Computed values

Calculations on trigonal AsSeCl (space group P3m1) with HSE06+D3 yield a calculated Eg (direct) of 1.880 eV.
With HISS, we obtain for CoAsO4 (space group C2/m) (+2.4% biaxial strain in the (100) plane, other dimensions held) a calculated Eg (direct) of 5.182 eV.
Calculations on monoclinic RhGaBr₆ (space group C2) with HSE06+D3 yield a calculated Eg (direct) of 3.135 eV.
With DD-r2SCANH, we obtain for trigonal TlCdInCl₆ (space group P312) (in the TlHgInCl₆ lattice) a calculated Eg (direct) of 6.229 eV.
With HSE, we obtain for trigonal KCu₃Se₂ (space group P3̄m1) a calculated Eg (direct) of 2.722 eV.
Calculations on Zn2CdHgS3Se (space group Pm) (+2.4% biaxial strain in the (001) plane, other dimensions held) with evGW0@r2SCAN yield a calculated Eg (direct) of 1.483 eV.
With HISS+SOC, we obtain for stannite Cu₂CdSiTe₄ a calculated Eg (direct) of 1.483 eV.
With r²SCAN, we obtain for cubic NbPtGa (space group F4̄3m) (+2% strain along the [001] axis, no transverse cell relaxation) a calculated Eg (direct) of 0.643 eV.
Calculations on orthorhombic BaPbLu₄O₈ (space group Amm2) ((001) plane strained biaxially by +3%) with LDA (VWN) yield a calculated Eg (direct) of 2.767 eV.
Calculations on monoclinic Rb₃NaAuICl₂ (space group Pm) with TASK yield a calculated Eg (direct) of 5.262 eV.
Calculations on rocksalt BaO ((001) plane strained biaxially by +0.5%) with TASK yield a calculated Eg (direct) of 3.310 eV. In experiments on unstrained BaO (NaCl type, Fm-3m), the smallest direct gap is 3.98 eV (single crystal, 2 K, direct gap at X point).
Calculations on Ca3PbF8 (space group Pm-3m) (+1.6% biaxial strain in the (001) plane, other dimensions held) with HSE yield a calculated Eg (direct) of 7.023 eV.
With HISS, we obtain for Ag3PS4 (space group I-42m) a calculated Eg (direct) of 3.008 eV. Experimentally, Ag3PS4 (Pmn21) has an optical gap of 2.43 eV (at room temperature, by diffuse reflectance).
Calculations on ZnHfN2 (space group I-42d) (+2.4% biaxial strain in the (001) plane) with HSEsol yield a calculated Eg (direct) of 3.846 eV.
Calculations on tetragonal Ti₂Pt₂GeSi (space group P4̄m2) with HSE12s yield a calculated Eg (direct) of 1.578 eV.
With mTASK, we obtain for Rb2TiBr4Cl2 (space group I4/mmm) a calculated Eg (direct) of 2.435 eV.
Calculations on orthorhombic CdHg₃ZnSe₅ (space group Imm2) (at p = 2 GPa) with r²SCAN (remark: doubtful: the gap is so narrow that the bands may be crossed or inverted) yield a calculated Eg (direct) of 0.089 eV.
Calculations on hexagonal SrTe (space group P6₃/mmc) (-1.2% strain applied along the [112̄0] axis) with revPBE0 yield a calculated Eg (direct) of 3.581 eV. Experiment gives unstrained SrTe (Fm-3m) a smallest direct gap of 3.6 eV (optical spectroscopy).
With MS0, we obtain for tetragonal Cu₂YGaS₄ (space group I4̄) a calculated Eg (direct) of 1.672 eV.
With DD-RSH-CAM, we obtain for gamma-Mg₂SiO₄ (-3% strain applied along the [111] axis) a calculated Eg (direct) of 9.221 eV. When unstrained Mg2SiO4 (forsterite, Pnma) is measured, the optical gap is 7.5 eV (single crystal, onset of absorption, possibly excitonic, band gap may be higher, optical transmission).
Calculations on trigonal InGaSe₂ (space group P3m1) (+3% shear deformation between [112̄0] and [0001]) with HSE06+D3 yield a calculated Eg (direct) of 1.344 eV, an E(ε) − E(0) of 0.426 meV/atom and a shear stress of 0.159 GPa.
With AM05, we obtain for rhombohedral BaPdBi₂O₆ (space group R3) a calculated Eg (direct) of 1.317 eV.
Calculations on orthorhombic ScInN₂ (space group Pmmn) (-1% strain applied along the [001] axis) with OFR2 yield a calculated Eg (direct) of 2.190 eV.
Calculations on monoclinic Mg₂CdZnTe₄ (space group Cm) (+1.5% strain along the [010] axis, no transverse cell relaxation) with HSE yield a calculated Eg (direct) of 2.265 eV.